Compound & Space group & System & Method & Remark & Result & expt. \\
\hline
Mg2Ni3Si & R-3m & -3% uniaxial strain along [0001], other dimensions held & MS2 & - & density of states within about 0.2 eV of the Fermi level 0.351 states/eV per atom & - \\
ordered Sn₀.₅Si₀.₃Ge₀.₂ & Cm & - & rMS-RPBEl & - & density of states within about 0.2 eV of the Fermi level 0.038 states/eV per atom & - \\
Ni (nickel) & Pm3̄n & - & r2SCAN & - & density of states within about 0.2 eV of the Fermi level 1.984 states/eV per atom; spin polarisation near the Fermi level -86.41 %; largest spin moment on one atom 0.723 μB & Ni (Fm-3m): ordered moment = 0.62 μB (for Ni, neutron scattering) \\
CoTa₄Nb₅ & P4/mmm & in the Nb₅Mo₄Co lattice & PBEsol & - & density of states within about 0.2 eV of the Fermi level 1.122 states/eV per atom & - \\
MoTiHfS₆ & R3 & - & HSE06 & - & density of states within about 0.2 eV of the Fermi level 0.235 states/eV per atom; spin polarisation near the Fermi level 99.97 %; largest spin moment on one atom 1.525 μB & - \\
Nb3CrC3 & R3m & +1.5% biaxial strain in the (0001) plane & r2SCAN & - & density of states within about 0.2 eV of the Fermi level 0.344 states/eV per atom; energy relative to the unstrained cell 9.222 meV/atom; mean in-plane stress, positive in tension 8.280 GPa & - \\
AlAg₂ & C2/c & - & TM & - & density of states within about 0.2 eV of the Fermi level 0.304 states/eV per atom & - \\
NiPdPtFe₅ & Amm2 & (001) biaxial strain, ε = +1% & r2SCAN & - & density of states within about 0.2 eV of the Fermi level 0.647 states/eV per atom; spin polarisation near the Fermi level -60.32 %; largest spin moment on one atom 3.010 μB & - \\
Pt₂Co₂Rh & C2/m & - & r2SCAN & - & density of states within about 0.2 eV of the Fermi level 0.809 states/eV per atom; spin polarisation near the Fermi level -42.05 %; largest spin moment on one atom 2.173 μB & - \\
Cu₈Cd & I4/mmm & - & r2SCAN+SOC & - & density of states within about 0.2 eV of the Fermi level 0.292 states/eV per atom & - \\
AgCrSc₂ & P4/mmm & - & PBEsol+SOC & - & density of states within about 0.2 eV of the Fermi level 0.908 states/eV per atom; largest spin moment on one atom 2.155 μB; largest orbital moment on one atom, in size 0.012 μB & - \\
Sn₄N₂TeSe & P6̄m2 & - & PBEsol & doubtful & density of states within about 0.2 eV of the Fermi level 0.403 states/eV per atom & - \\
Ir₃Ti₃Ge₂Si & P6̄2m & - & PBEsol & doubtful: the average over energy may be far from the value at the Fermi level itself, and can even change the other way & density of states within about 0.2 eV of the Fermi level 0.729 states/eV per atom & - \\
AlCoMg₂ & P6₃/mmc & in the Mg₂PtAl lattice & TPSS & - & density of states within about 0.2 eV of the Fermi level 0.847 states/eV per atom & - \\
TiMnCo4 & F-43m & - & LDA (VWN) & - & density of states within about 0.2 eV of the Fermi level 1.242 states/eV per atom; spin polarisation near the Fermi level -34.88 %; largest spin moment on one atom 3.249 μB & - \\
AgCu2In5 & Cm & -1.6% biaxial strain in the (001) plane & LDA & doubtful: the k-mesh, or the interpolation on it, may be too coarse & density of states within about 0.2 eV of the Fermi level 0.339 states/eV per atom & - \\
TaS2 & R-3m & +1.5% shear strain between [11-20] and [0001] & r2SCAN+D3(BJ) & - & density of states within about 0.2 eV of the Fermi level 0.503 states/eV per atom; mean Fermi velocity 5.323 10⁵ m/s; energy relative to the unstrained cell 0.132 meV/atom; shear stress 0.137 GPa & - \\
Mo₆CrNb & P4/mmm & - & PBEsol & - & density of states within about 0.2 eV of the Fermi level 0.589 states/eV per atom & - \\
Pt₄MgCa₂Ge₃ & P4̄m2 & (110) biaxial strain, ε = -3% & AM05 & - & density of states within about 0.2 eV of the Fermi level 0.457 states/eV per atom & - \\
Hg2Sn2SeTe3 & C2/m & - & r2SCAN & - & density of states within about 0.2 eV of the Fermi level 0.342 states/eV per atom & - \\
FeCo8 & I4/mmm & - & r2SCAN & - & density of states within about 0.2 eV of the Fermi level 0.675 states/eV per atom; spin polarisation near the Fermi level -62.42 %; largest spin moment on one atom 2.868 μB & - \\
SnRh₂Ba & P6₃/mmc & biaxially strained by -3% in the (101̄0) plane, cell otherwise fixed & r2SCAN & doubtful & density of states within about 0.2 eV of the Fermi level 0.457 states/eV per atom & - \\
Hf2Rh & I4/mmm & on the lattice of Ti2Rh & BEEF-vdW & - & density of states within about 0.2 eV of the Fermi level 0.552 states/eV per atom; mean Fermi velocity 4.297 10⁵ m/s & - \\
AlFe₄Hf₃ & R3̄m & - & rVV10 & - & density of states within about 0.2 eV of the Fermi level 0.956 states/eV per atom & - \\